Calculated properties

r2SCAN meta-GGA gives La6Ni6Zn6H [P-6] (ISPIN = 1) a computed VBM–CBM gap of 0.0 eV.
HSE06 hybrid DFT gives SnB2O3F2 [P31m] a computed VBM–CBM gap of 5.8 eV. When SnB2O3F2 (P31m) is measured, the band gap is 5.1 eV (powder, UV-vis reflectance).
DD-r²SCANH with spin-orbit coupling gives AgAlTeSe [Cc] a computed VBM–CBM gap of 2.4 eV.
evGW0 gives Ag3SF [R3] a computed VBM–CBM gap of 1.8 eV.